First-principles data

an In3Al2PAs4(100) slab [No. 44] (4.1 Å slab) was studied in r²SCAN, where its valence band maximum below the vacuum level equals 5.50 eV. Within HSE06, an YbBr2(010) slab [No. 58] (6.8 Å slab) (remark: 4f levels left out) is found to have a valence band maximum below the vacuum level of 8.19 eV. Within r²SCAN, a CaAl2O4(010) slab [No. 11] (3.8 Å slab) is found to have a valence band maximum below the vacuum level of 5.56 eV. Within PBEsol, a film, in (10-10) orientation, of Mn2AlO6 (ca. 8 Å thick, in the ordered crystal's own setting, outermost Mn sites occupied by Cr) is found to have a valence band maximum below the vacuum level of 7.32 eV. A film, in (110) orientation, of BeGeN2 (ca. 7 Å thick, in the ordered crystal's own setting, outermost Be sites occupied by Mg) was studied in HSE06, where its valence band maximum below the vacuum level equals 5.13 eV. Within r2SCAN+rVV10, an ultrathin sheet of InGaSTe [No. 164] (1-layer) (remark: doubtful) is found to have a valence band maximum below the vacuum level of 5.22 eV. An ultrathin sheet of Sb4S2SeTe3 [No. 8] (number of layers: 2) was studied in r2SCAN+D3(BJ) (remark: doubtful), where its valence band maximum below the vacuum level equals 5.93 eV. Within BEEF-vdW, an ultrathin sheet of TiMoS4 [No. 8] (1-layer) is found to have a valence band maximum below the vacuum level of 6.53 eV. a Fe2HfF8(110) slab [No. 121] (7.0 Å slab) was studied in r²SCAN, where its valence band maximum below the vacuum level equals 5.72 eV. Within HSEsol, the (110) surface of CsK2Sb [Fm-3m] (9.1 Å film) is found to have a valence band maximum below the vacuum level of 2.79 eV. When CsK2Sb (Fm-3m) is measured, the ionisation energy is 1.9 eV (film, photoemission threshold). a GaNbO4(001) slab [No. 13] (12.4 Å slab) was studied in LDA, where its valence band maximum below the vacuum level equals 7.16 eV. A sheet of TaGaOCl4 [C2] (3 layers) was studied in LDA, where its valence band maximum below the vacuum level equals 7.13 eV.